Calculated properties

1. Se (P3_121): r²SCAN+rVV10 compression modulus 21 GPa [measured: bulk modulus = 8.3 GPa (298 K)]
2. CuInTe2 (P3m1): GGA-PBEsol compression modulus 46 GPa [measured: CuInTe2 (I-42d): bulk modulus = 45.4 GPa]
3. LiCa2ReO6 (Fm-3m): MACE-MPA-0 (machine-learned potential) compression modulus 103 GPa
4. fluorite ZrO2: GGA-PBE compression modulus 238 GPa [measured: ZrO2 (cubic, Fm-3m): bulk modulus = 239 GPa (film, nanostructure, nanocrystalline, 5-10 nm grains, stabilizer-free, derived from indentation, nanoindentation)]
5. HfNbN2 (P-6m2): SevenNet-0 (machine-learned potential) compression modulus 292 GPa
6. Ga4Al4NP7 (Cm): PET-OMAD-S (machine-learned potential) compression modulus 86 GPa
7. Ga2CuIn (P4/mmm): GGA-PBEsol compression modulus 68 GPa
8. Rb (Im-3m): r²SCAN+D3(BJ) compression modulus 3 GPa [measured: bulk modulus = 2.5 GPa (bcc)]
9. MnFeNi6 (P4/mmm): MACE-MPA-0 (machine-learned potential) compression modulus 197 GPa
10. Ge5Si7 (P3m1): GFN1-xTB (tight binding) compression modulus 78 GPa
11. PdNiGe (P6_3/mmc): SevenNet-l3i5 (machine-learned potential) compression modulus 158 GPa
12. rock-salt NbC: PW91 compression modulus 301 GPa [measured: bulk modulus = 307 GPa (initial value from lattice parameter compression, shock-based marker pressure scale, high-pressure X-ray diffraction)]